Q: What does LDA give for TiO2 (Fd-3m)?
A: The average high-frequency dielectric constant is 3.246, the long-wavelength index of refraction (isotropic average) is 1.802, the refractive index difference ne − no is 0.000 and the lowest ω_opt(Γ) (< 0 if imaginary) is 30.99 1/cm.
In the lab, TiO2 (phase not stated) shows a refractive index of 2.586. In the lab, TiO2 (rutile, P42/mnm) shows an electronic permittivity of 7.37 (weighted mean over directions) and a size of the birefringence of 0.279 (single crystal, at 650 nm).

Q: What does PBEsol give for Mg3CTe (Pm-3m) ((001) in-plane biaxial strain of +1.6%) (remark: doubtful)?
A: The average high-frequency dielectric constant is 12.16.

Q: What does LDA give for matlockite-type CaFCl (5 GPa)?
A: The average high-frequency dielectric constant is 3.277, the long-wavelength index of refraction (isotropic average) is 1.810 and the refractive index difference ne − no is -0.034.
In experiments on CaFCl (P4/nmm) at ambient pressure, the refractive index is 1.668 (at 589 nm, in the basal plane).

Task: estimate the PBEsol result for RbAgS (P4/nmm) (remark: doubtful).
Answer: average high-frequency dielectric constant 6.357 and long-wavelength index of refraction (isotropic average) 2.521

Task: estimate the LDA result for rhombohedral barium titanate (R3m) ((0001) in-plane biaxial strain of -3%).
Answer: average high-frequency dielectric constant 5.908, long-wavelength index of refraction (isotropic average) 2.431 and refractive index difference ne − no -0.081
Experimentally, unstrained BaTiO3 (P4mm) has an electronic permittivity of 5.76 (approximate, square of visible refractive index 2.4) and a size of the birefringence of 0.07 (single crystal). Experimentally, unstrained BaTiO3 (cubic) has a refractive index of 2.42 (at 633 nm, above Curie temperature).

Task: estimate the PBE result for layered hexagonal scandium nitride (initially wurtzite) (remark: doubtful).
Answer: average high-frequency dielectric constant 8.150 and long-wavelength index of refraction (isotropic average) 2.855
In the lab, ScN (Fm-3m) shows an electronic permittivity of 8.3 (film, spectroscopic ellipsometry) and a refractive index of 2.46.

Q: What does PBEsol give for lithium niobite (LiNbO2) ((0001) in-plane biaxial strain of +1%)?
A: The average high-frequency dielectric constant is 8.770.

Task: estimate the PBEsol result for Al4PSbAs2 (I-4) (remark: doubtful).
Answer: average high-frequency dielectric constant 10.04 and long-wavelength index of refraction (isotropic average) 3.169

Q: What does LDA give for PbFCl-type BaFBr?
A: The average high-frequency dielectric constant is 3.395, the long-wavelength index of refraction (isotropic average) is 1.843 and the refractive index difference ne − no is -0.023.
In experiments on it, the refractive index is 1.738 (powder, at 589 nm, in the basal plane, grain immersion in white light).

Task: estimate the PBE result for wurtzite ZnSe (P63mc) (remark: doubtful).
Answer: average high-frequency dielectric constant 7.214
Experimentally, ZnSe (F-43m) has an electronic permittivity of 6.1 (300 K).

Q: What does PBEsol give for magnesium chloride (P42/mnm)?
A: The average high-frequency dielectric constant is 3.068 and the lowest ω_opt(Γ) (< 0 if imaginary) is 11.18 1/cm.

Q: What does PBE give for PbSi9 (I-4) (remark: doubtful)?
A: The average high-frequency dielectric constant is 15.64 and the long-wavelength index of refraction (isotropic average) is 3.955.

Q: What does PW91 give for CdHF (F-43m)?
A: The average high-frequency dielectric constant is 4.850, the long-wavelength index of refraction (isotropic average) is 2.202 and the refractive index difference ne − no is 0.000.

Task: estimate the r²SCAN+D3(BJ)-ATM result for LiCa3MgB3N6 (R-3m) ((0001) in-plane biaxial strain of +2.4%).
Answer: average high-frequency dielectric constant 4.119, long-wavelength index of refraction (isotropic average) 2.029 and refractive index difference ne − no -0.033

Q: What does PBE give for Sr2TlAsI2 (P-6m2) (remark: doubtful)?
A: The average high-frequency dielectric constant is 7.340.

Q: What does PBE give for CdMgSTe (R3m) (+3% biaxial strain in the (10-10) plane, other dimensions held) (remark: doubtful)?
A: The average high-frequency dielectric constant is 6.489 and the long-wavelength index of refraction (isotropic average) is 2.547.

Task: estimate the PBEsol result for Y2GaN3 (I4/mmm) (remark: doubtful).
Answer: average high-frequency dielectric constant 11.92 and long-wavelength index of refraction (isotropic average) 3.453

Q: What does PBE give for ScSnSe2I (I-4m2) (+3% uniaxial strain along [001]) (remark: doubtful)?
A: The average high-frequency dielectric constant is 11.67 and the long-wavelength index of refraction (isotropic average) is 3.417.

Q: What does PBE give for hexagonal cadmium sulfide (-2.4% biaxial strain parallel to (0001), zero out-of-plane strain) (remark: doubtful)?
A: The average high-frequency dielectric constant is 6.048 and the long-wavelength index of refraction (isotropic average) is 2.459.
When unstrained CdS (P63mc) is measured, the electronic permittivity is 5.27 (298 K) and the refractive index is 2.6 (at 500 nm, 298 K).

Task: estimate the PBEsol result for hafnium silicate (F-43m).
Answer: average high-frequency dielectric constant 2.243
Experiment gives HfSiO4 (phase not stated) an electronic permittivity of 3.8.

Task: estimate the PBEsol result for CdZn2SSe2 (P3m1) (remark: doubtful).
Answer: average high-frequency dielectric constant 7.131

Q: What does PBEsol give for titanium orthosilicate (Cmmm) (lattice fixed to that of SnSiO4) (remark: doubtful)?
A: The average high-frequency dielectric constant is 6.016 and the long-wavelength index of refraction (isotropic average) is 2.453.

Task: estimate the PBE result for ordered Sc0.25In0.25Al0.5N (P3m1) ((10-10) in-plane biaxial strain of -3%).
Answer: average high-frequency dielectric constant 5.832 and long-wavelength index of refraction (isotropic average) 2.415

Q: What does PBE give for ordered Si0.5Ge0.5O2 (Cmmm) (lattice fixed to that of TiGeO4) (remark: doubtful)?
A: The average high-frequency dielectric constant is 4.668 and the long-wavelength index of refraction (isotropic average) is 2.160.

Task: estimate the PBEsol result for LaSc2S4I (P4/mmm) (under uniaxial strain of -1% in the [100] direction) (remark: doubtful).
Answer: average high-frequency dielectric constant 6.349 and long-wavelength index of refraction (isotropic average) 2.520

Task: estimate the LDA result for tungsten disulfide (P63/mmc).
Answer: average high-frequency dielectric constant 11.87 and long-wavelength index of refraction (isotropic average) 3.446
Measurements on it find a refractive index of 2.44 (layered, uniaxial, at 1550 nm, along c, spectroscopic ellipsometry). Measurements on WS2 (3R, R3m) find an electronic permittivity of 6.8 (along c, 77 K, derived from reflectance at 0.83 um, liquid-nitrogen temperature).

Task: estimate the r2SCAN result for zinc-blende GaP (F-43m) (on the lattice of AlP).
Answer: average high-frequency dielectric constant 9.447, long-wavelength index of refraction (isotropic average) 3.074 and refractive index difference ne − no 0.000
In the lab, unstrained GaP (F-43m) shows an electronic permittivity of 9.1 (optical dielectric constant) and a refractive index of 3.31 (typical value).

Task: estimate the PBE result for aluminum nitride.
Answer: average high-frequency dielectric constant 4.474
In experiments on AlN (P63mc), the electronic permittivity is 4.6.

Task: estimate the PBE result for rock-salt AgBr (Fm-3m).
Answer: average high-frequency dielectric constant 5.881, long-wavelength index of refraction (isotropic average) 2.425 and refractive index difference ne − no 0.000
Experiment gives AgBr (Fm-3m) an electronic permittivity of 4.62 (298 K) and a refractive index of 2.253 (bromargyrite (halite type), at 589 nm).

Q: What does PBE give for BeZnSeTe (P3m1) ((0001) in-plane biaxial strain of +0.75%) (remark: doubtful)?
A: The average high-frequency dielectric constant is 7.275.

Task: estimate the PBE result for ZnSiCl6 (R-3).
Answer: average high-frequency dielectric constant 4.164, long-wavelength index of refraction (isotropic average) 2.041 and refractive index difference ne − no 0.088

Task: estimate the PBEsol result for Na2Zn2CSe (P4mm) (remark: doubtful).
Answer: average high-frequency dielectric constant 9.147 and long-wavelength index of refraction (isotropic average) 3.024